Simulation summary

ThZnSe3 (Cmcm)
functional: HSE06
calculated E$_{gap}$: 1.60 eV

IrCo3GeSi3 (R3)
functional: SevenNet-l3i5 (machine-learned potential)
C$_{44}$: 58.76 GPa
ν (Hill average): 0.336
isotropic aggregate V$_{P}$: 5.144 km/s
transverse elastic wave velocity in the polycrystal: 2.555 km/s
elastic Debye temperature θ$_{D}$: 372.9 K

V2MoReS8, sheet, +3% uniaxial strain in its plane, at right angles to a shortest lattice vector
functional: PBEsol
calculated E$_{gap}$: 0.00 eV

W$_{3}$MoS$_{6}$Se$_{2}$ (Cm), -0.8% [001] uniaxial strain
functional: PBE+D3(BJ)
unit-cell parameter a: 25.19 Å
b lattice parameter: 3.188 Å
length of lattice vector c: 5.469 Å
D$_{calc}$: 7.730 g/cm3
mean nearest-neighbour (NN) spacing: 2.421 Å
shortest S–X distance (X in the first shell): 2.389 Å

AlMnO$_{3}$ (P$\bar{1}$), -1.2% equibiaxial strain in (001)
functional: PBE
net magnetic moment μ: 0.00 μ_B/atom

FeLaSr$_{2}$O$_{6}$ (R$\bar{3}$)
functional: PBE
max. atomic spin moment m$_{s}$: 2.351 Bohr magnetons

KNa2AgO2 (I4mm)
functional: r2SCAN
directionally averaged hole effective mass (harmonic mean): 2.129 m_e
polycrystalline shear modulus in the Voigt-Reuss-Hill approximation: 7.87 GPa
Young's modulus (Voigt–Reuss–Hill average): 22.24 GPa
C$_{11}$: 73.95 GPa
C$_{12}$: 13.53 GPa

FeMg$_{3}$Te$_{4}$ (P$\bar{4}$m2), +1.2% equibiaxial strain in (110)
functional: LDA
unit-cell parameter a: 4.404 Å
length of lattice vector c: 12.55 Å
D$_{calc}$: 4.361 g/cm3
mean nearest-neighbour (NN) spacing: 2.676 Å
shortest Te–X distance (X in the first shell): 2.540 Å
longest Te–neighbour distance in the first coordination sphere: 2.777 Å

V$_{4}$MoN$_{5}$ (R$\bar{3}$m), at a pressure of 8 GPa
functional: PBE
density of electronic states g(E) within roughly 0.2 eV on either side of the Fermi level: 0.787 states/eV per atom

GaInZn$_{3}$O$_{6}$ (R3m)
functional: r2SCAN+D3(BJ)
directionally averaged hole effective mass (harmonic mean): 1.089 m_e

GeTi$_{3}$O$_{8}$ (C2/m)
functional: PBE
volume per atom: 10.5 Å³/atom

FeCo4Ni3 (P3m1)
functional: MEAM (force field)
volume per atom: 11.1 Å³/atom

Sn$_{3}$SiO$_{8}$ (R$\bar{3}$), at the lattice parameters of Sn$_{3}$GeO$_{8}$
functional: PBEsol
lowest ω$_{opt}$(Γ) (< 0 if imaginary): 78.22 cm⁻¹

α-cristobalite SiO2 (P41212)
functional: MACE-MPA-0 (machine-learned potential)
volume per atom: 15.5 Å³/atom
experiment: volume = 14.27 Å³/atom (diffraction)

W2Hf2SeSTe6 (Pm)
functional: r2SCAN
calculated E$_{gap}$: 0.00 eV

Pt3NiAl4 (R3), +2% uniaxial strain along [1-100]
functional: PBEsol
volume per atom: 14.0 Å³/atom

BPO$_{4}$ (P1)
functional: HSE06@PBE
calculated minimum direct band gap: 7.724 eV

Bi$_{2}$Co$_{2}$TiZr (P$\bar{4}$m2)
functional: GW (G0W0@PBE)
calculated E$_{gap}$: 0.94 eV

TlRb$_{2}$SbCl$_{6}$ (Fm$\bar{3}$m)
functional: PBEsol
D$_{calc}$: 3.416 g/cm3
mean nearest-neighbour (NN) spacing: 2.920 Å
unit-cell parameter a: 11.13 Å
average distance from the Sb site to its 6 nearest neighbors: 2.625 Å

Hf$_{8}$C$_{5}$ (R$\bar{3}$m), at the lattice parameters of Ti$_{8}$C$_{5}$
functional: LDA
density of electronic states g(E) within roughly 0.4 eV on either side of the Fermi level: 0.374 states/eV per atom

SnTeO4 (Cmmm), at 15 GPa
functional: PBE+D3(BJ)
volume per atom: 12.8 Å³/atom

In$_{6}$Se$_{5}$S, freestanding sheet, strained +2.4% along both in-plane axes
functional: LDA
strain energy per atom: 8.848 meV/atom
mean in-plane 2D stress (positive = tensile): 1.645 N/m

BaSr2Ti3O9 (P4/mmm), +3% uniaxial strain along [110], other dimensions held
functional: PBEsol
CBM effective mass: 0.56 m_e

NaScHf2O6 (I-42m), at 4 GPa
functional: optB86b-vdW
directionally averaged hole effective mass (harmonic mean): 1.237 m_e

beta-Ge3N4 (P63/m)
functional: LDA
volume per atom: 12.3 Å³/atom

Hf$_{2}$WV$_{2}$C$_{5}$ (R$\bar{3}$m)
functional: MACE-MPA-0 (machine-learned potential)
remark: without LO-TO splitting
highest optical phonon frequency at Γ: 643 cm⁻¹

cristobalite-type AlPO$_{4}$ (I$\bar{4}$)
functional: PBE
bulk modulus B: 20 GPa
experiment: AlPO4 (berlinite, P3121): bulk modulus = 36 GPa (single crystal, isothermal, pressure derivative assumed 4, static compression)

MoW$_{3}$O$_{12}$ (Pmm2), -1.5% equibiaxial strain in (001)
functional: PBEsol
unit-cell parameter a: 5.240 Å
b lattice parameter: 10.48 Å
length of lattice vector c: 3.997 Å
D$_{calc}$: 6.348 g/cm3
mean nearest-neighbour (NN) spacing: 1.812 Å
shortest Mo–X distance (X in the first shell): 1.712 Å

arsenopyrite FeAsS, (100) in-plane biaxial strain of -4.5%, no out-of-plane cell relaxation
functional: PBE
remark: doubtful
lowest ω$_{opt}$(Γ) (< 0 if imaginary): 144.7 cm⁻¹
direction-averaged optical dielectric constant: 22.64
n$_{avg}$ (long-wavelength limit, mean over directions): 4.758

Nb4AsP3 (C2), -1% uniaxial strain along [010]
functional: PBE
volume per atom: 16.3 Å³/atom

HgCdSTe (P3m1), -1.5% equibiaxial strain in (0001)
functional: PBEsol
lowest ω$_{opt}$(Γ) (< 0 if imaginary): 19.28 cm⁻¹

In2PAs (P-4m2), +2.4% biaxial strain in the (001) plane
functional: PBE+D3
remark: without LO-TO splitting
highest optical phonon frequency at Γ: 286 cm⁻¹